formula; symmetry; theory; remark; result; experiment
tetragonal Sr2MgMoO6; -; r2SCAN+U; -; theoretical band gap 2.6 eV; band gap 2.7 eV (powder, diffuse reflectance)
AlB2-type TiB2; -; phonons alone in PBEsol, at 300 K; -; electron mean free path at 300 K 41.3 nm; -
tetragonal Hg2 Pb5 Pd4 Se5; P4/mmm; r2SCAN meta-GGA; -; "√⟨v_F²⟩ 4.35 10⁵ m/s; intermediate-to-minimum plasma frequency ratio 1.3"; -
rhombohedral Ca1 F6 Si1; R3; r2SCAN meta-GGA; -; "ε∞ 1.94; lowest optical phonon frequency at Γ 54 cm⁻¹; highest zone-centre phonon wavenumber with the longitudinal-optical (LO) correction 841 cm⁻¹"; -
rhombohedral F6 Ta1 Tl1; R-3; r2SCAN meta-GGA; -; net magnetization 0.0 μB per atom; -
rhombohedral Ag1 Bi1 S2; R-3m; DFT-LDA; -; volume per atom 21 Å³ per atom; Ag1 Bi1 S2 (P-3m1): volume 22.79 Å³/atom (diffraction)
orthorhombic Na3 Pa1 Te4; Cmmm; HSE06 with spin-orbit coupling; -; "difference between the direct and fundamental band gaps (HSE06+SOC) 0.10 eV; Eg(HSE06) − Eg(HSE06+SOC) 0.22 eV"; -
rhombohedral Ga3 In1 Se4; R3m; r2SCAN+rVV10; -; theoretical Kane parameter Ep for the transition across the lowest direct bandgap 2.73 eV; -
orthorhombic Ge1 Na2 O4 Sr1; Cmc21; r2SCAN meta-GGA; without LO-TO splitting; highest-frequency Γ mode without LO–TO splitting 737 cm⁻¹; -
tetragonal B2 La3 N3 Ni2; I4/mmm; r2SCAN meta-GGA; -; volume per atom 14 Å³ per atom; volume 14.30 Å³/atom (diffraction)
hexagonal Al3 Cl1 Ge3 O12 Tl4; P63; r2SCAN meta-GGA; -; net magnetization 0.0 μB per atom; -
Ba2LuNbO6; Fm-3m; HSE06 hybrid DFT; -; theoretical smallest valence-to-conduction band separation at the same k-point 4.53 eV; -
BaAuSn3; P4/nmm; r2SCAN meta-GGA; -; "crystallographic density Dx 7.92 g/cc; signed distance to the hull of all other phases (positive above) 39 meV per atom; crystal binding energy relative to isolated atoms 3.57 eV/atom; DOS at the Fermi level 0.31 per eV per atom"; -
Li2InAl; F-43m; DFT (PBE); -; net magnetization 0.0 μB per atom; -
B2 OsSi; -; phonons alone in r2SCAN, at 300 K; -; electron mean free path at 300 K 38.5 nm; -
half-Heusler NbCoSb; F-43m; r2SCAN meta-GGA; -; volume per atom 18 Å³ per atom; -
orthorhombic H1 I1 O3; P212121; r2SCAN+D4; -; volume per atom 13 Å³ per atom; volume 12.59 Å³/atom (diffraction)
trigonal Be5 Ni6 Si4; P-3m1; DFT (PBEsol); -; net magnetization 0.0 μB per atom; -
double perovskite Cs2NaScCl6; Fm-3m; DD-r2SCANH with spin-orbit coupling; -; smallest vertical gap relative to the band gap Eg, both from DD-r2SCANH 0.00 eV; -
trigonal As1 I2 Sn2; P-3m1; r2SCAN+rVV10; -; net magnetization 0.0 μB per atom; -
tetragonal O3 W1; I4mm; HSE06 hybrid DFT; -; theoretical band gap 1.9 eV; O3 W1 (phase not stated): band gap 2.6 eV (direct)
NeHg2SbF6; P2/m; r2SCAN+rVV10, from the optical spectrum; -; free-carrier plasma frequency ωp 3.01 eV; -
Y3Si2C2; Cmmm; r2SCAN+rVV10; -; "crystallographic density Dx 4.42 g/cc; signed distance to the hull of all other phases (positive above) 77 meV per atom; crystal binding energy relative to isolated atoms 6.08 eV/atom; DOS at the Fermi level 0.49 per eV per atom"; -
hexagonal O6 Pd1 Sr2 Ti1; P-62c; r2SCAN meta-GGA; -; net magnetization 0.0 μB per atom; -